orthorhombic In5P3S3 [Pmm2]
functional: DD-r2SCANH with spin-orbit coupling
computed band gap E_g: 1.97 eV

monoclinic Zn8MgCa7O16 [Cm]
functional: r2SCANh
computed band gap E_g: 3.36 eV

CaPbAl4O8 [Imm2]
functional: G0W0 with spin-orbit coupling
computed band gap E_g: 5.89 eV

monoclinic ScSr2SbO6, start: r²SCAN
functional: GW (G0W0 from r2SCAN)
computed band gap E_g: 6.56 eV

triclinic ordered Hf0.5Ti0.5O2 [P-1]
functional: an optimally tuned hybrid with spin-orbit coupling
computed band gap E_g: 5.28 eV
measured: Hf0.5Ti0.5O2 (orthorhombic, Pbcn): optical gap = 3.42 eV (nanostructure, nanocrystalline sputtered film, allowed indirect transition, optical transmission)

Mg15HgGa8P8N32 [P1]
functional: r2SCANh
computed band gap E_g: 3.60 eV

BiTa2O6F [Imma]
functional: HSE06 hybrid DFT
computed band gap E_g: 3.80 eV

monoclinic Tc2Ac5O12 [C2/m]
functional: r2SCAN meta-GGA
computed band gap E_g: 0.13 eV

rhombohedral ZrCaN2 [R-3m], start: r²SCAN
functional: GW (G0W0 from r2SCAN)
computed band gap E_g: 1.49 eV

CuMg2AlS4 [I-42m]
functional: HSE06 hybrid DFT
computed band gap E_g: 3.47 eV

tetragonal InRuY2 [P4/mmm]
functional: r2SCAN meta-GGA
computed band gap E_g: 0.00 eV

orthorhombic TiSr23Ba8O32 [Pmmm]
functional: PBE0
computed band gap E_g: 2.18 eV

lisiguangite (PtCuBiS3)
functional: HSE06 hybrid DFT
computed band gap E_g: 1.27 eV

rhombohedral AlZnSbTe [R3m]
functional: HSE06 hybrid DFT
computed band gap E_g: 2.00 eV

AgCuZnSiTe4 [I-4]
functional: r2SCAN meta-GGA
computed band gap E_g: 1.06 eV

Pb23Sn8VTe32 [Cm]
functional: r2SCAN+rVV10
computed band gap E_g: 0.18 eV

orthorhombic Mn3Co2O8 [Pmn21]
functional: HSE06 hybrid DFT
computed band gap E_g: 2.23 eV

ScNbCN [R3m]
functional: r2SCAN meta-GGA
computed band gap E_g: 0.00 eV

orthorhombic chromium sulfide chloride (CrSCl) [Pmmn]
functional: HSE06 hybrid DFT
computed band gap E_g: 1.88 eV

hexagonal LaSiO3F [P-62c]
functional: DD-r2SCANH with spin-orbit coupling
computed band gap E_g: 9.15 eV

YbCu [Pnma]
functional: r2SCAN+rVV10
computed band gap E_g: 0.00 eV

Cu2HgGeSeS3 [Cm]
functional: HSE06 hybrid DFT
computed band gap E_g: 0.97 eV

hexagonal copper(I) thiocyanate (CuSCN) [P63mc]
functional: HSE06 hybrid DFT
computed band gap E_g: 3.20 eV
measured: band gap = 3.6 eV

Li2SiOS2 [Cmc21], start: r²SCAN
functional: GW (G0W0 from r2SCAN)
computed band gap E_g: 5.93 eV